Calculated properties

At the r2SCAN level, ZrCaTeO6 (P312, No. 149) shows a magnetization M of 0.00 μ_B/atom.
At the r2SCAN+rVV10 level, ZnHgSeS (P3m1, No. 156) shows an average volume per atom of 23.9 Å³ per atom.
According to DD-r2SCANH with spin-orbit coupling, LiBiO2 (C2/c) has an Eg^dir − Eg (DD-r2SCANH) of 0.30 eV.
According to r2SCAN+rVV10, the (20-23) surface of GaBaGe (P63/mmc, No. 194) has a surface energy γ of 0.76 J/m^2.
According to r2SCAN, yttrium oxyselenide (Y2O2Se) (P-3m1, No. 164) has a volumetric mass density of 5.54 g cm⁻³, a decomposition energy (negative if stable) of -86 meV per atom and an E_coh of 6.70 eV/atom.
At the DFT code (r2SCAN, Freysoldt) level, Al36Ga12N48 doped with selenium shows a depth of the thermodynamic transition level ε(+/−) of -0.442 eV, a U parameter of the defect centre of 0.984 eV and an optical ionization energy E_opt of 0.173 eV.
According to r2SCAN, fluorite-type copper dialuminide has a shear modulus of elasticity of 62 GPa and an elastic modulus (E) of 156 GPa. As measured, CuAl2 (I4/mcm) has a shear modulus of 41.4 GPa (4.2 K, ultrasonic pulse-echo) and a Young's modulus of 103 GPa.
According to DD-r2SCANH with spin-orbit coupling, BaBr2·2H2O (I4mm, No. 107) has a computed VBM–CBM gap of 7.47 eV.
At the DFT code (PBEsol) level, SiC: 4H-SiC with 3 C and 1 O added, and 2 Si removed, structure f20b2d shows an energy relative to the starting structure of 0.31 eV.
At the DFT code (PBEsol) level, Si: the Si(001) surface with 1 Cl and 2 H added, structure afbcf9 shows an energy relative to the starting structure of -5.91 eV.
At the LDA level, AuLi2Na (Fm-3m, No. 225) shows a volumetric mass density of 5.89 g cm⁻³ and a DOS(EF) of 0.32 per eV per atom.
At the r2SCAN+rVV10 level, Lu4C2PI (P-6m2, No. 187) shows a volumetric mass density of 9.40 g cm⁻³, a decomposition energy (negative if stable) of 26 meV per atom, an E_coh of 5.89 eV/atom and a DOS(EF) of 0.08 per eV per atom.
According to r2SCAN, Ti2Zr3Si3 (P63/mcm, No. 193) has a volumetric mass density of 5.38 g cm⁻³, a decomposition energy (negative if stable) of -3 meV per atom and an E_coh of 5.95 eV/atom.
According to VASP (PBEsol with hybrid band edges), Si:Ga ([Ga] = 10^19.8 cm⁻³) grown at 900 °C has a log10 of the hole concentration in cm⁻³ of 19.80, an EA − EV of 0.0431 eV and a solute supersaturation Δμ of 0.155 eV.
At the r2SCAN+rVV10 level, Pt2ThBa (Pmmn, No. 59) shows a volumetric mass density of 11.81 g cm⁻³, a decomposition energy (negative if stable) of -5 meV per atom, an E_coh of 6.29 eV/atom and a DOS(EF) of 0.68 per eV per atom.
At the learned potential, on a structure that it relaxed and DFT didn't level, the (101) surface of ZnV4Ge3 (I4/mcm, No. 140) shows a machine-learning force field (MLFF) adsorption energy ΔE_ads of H at a geometry relaxed only with the MLFF of -0.61 eV, a machine-learning force field (MLFF) adsorption energy ΔE_ads of N at a geometry relaxed only with the MLFF of -1.27 eV and an E_ads(H) − E_ads(N) from an MLIP (MLIP-relaxed structure, no DFT relaxation) of 0.67 eV.